Task: estimate the r2SCAN result for Cu3AsS4 (I-42m) (at 6 GPa).
Answer: ΔV/V_0 -6.112 %

Q: What does HSE06 give for cubic CTa ((111) plane strained biaxially by -2.4%)?
A: The volume is 10.7 A^3/atom.
When unstrained CTa (Fm-3m) is measured, the volume is 11.04 Å³/atom (diffraction).

Task: estimate the MS-B86bl result for AlNi (C2/m) (+3% biaxial strain in the (001) plane, other dimensions held).
Answer: electronic density of states near the Fermi level (within about 0.2 eV) 0.432 states/eV per atom

Q: What does GAM give for PSiTi (P4/nmm)?
A: The volume is 13.3 A^3/atom.

Task: estimate the r2SCAN result for TiAlO₃ (titanium aluminum oxide) (Pnma) (uniaxial [010] strain of +1.5%).
Answer: net spin moment 0.20 μ_B/atom

Q: What does SevenNet-0 (machine-learned potential) give for C₄Si₃Ta (Amm2) (external pressure of 3 GPa)?
A: The volume is 11.2 A^3/atom.

Task: estimate the r²SCAN+D3(BJ) result for ordered GaTe₀.₂₅Se₀.₇₅ (Cm) (uniaxial [010] strain of +0.8%).
Answer: first-shell Te bond distance (max.) 2.633 angstrom and average transverse strain -0.221 %

Task: estimate the WC result for Br₃Cd₃Sb (Pm-3m).
Answer: 589 nm reflectivity 29.51 %, refractive index at 589 nm 2.881, optical extinction coefficient at a wavelength of 589 nm 1.134, refractive index at 193 nm 1.396 and optical extinction coefficient at a wavelength of 193 nm 1.186

Q: What does PET-OMat-S (machine-learned potential) give for Ni₈Bi₂P (nickel bismuth phosphide) (Immm)?
A: The minimum optical phonon frequency ω_min at the Γ point (imaginary modes negative) is 61.63 cm⁻¹.

Q: What does M06-SX give for ordered Mg₀.₂₅Hg₀.₇₅S₀.₂₅Se₀.₇₅ (P3m1)?
A: The calculated electronic band gap is 0.78 eV.

Task: estimate the r2SCAN result for intermetallic ZnAu₂Ga (P6₃/mmc) (in the unit cell of MgAu₂Ga).
Answer: electronic density of states near the Fermi level (within about 0.2 eV) 0.193 states/eV per atom

Task: estimate the r²SCAN+SOC result for K₂TaAlO₆ (potassium tantalum aluminum oxide) (Fm-3m) (uniaxial [001] strain of -4.5%).
Answer: electronic density of states near the Fermi level (within about 0.2 eV) 0.595 states/eV per atom, energy relative to the unstrained structure 23.47 meV per atom and uniaxial tensile stress (negative in compression) -15.13 GPa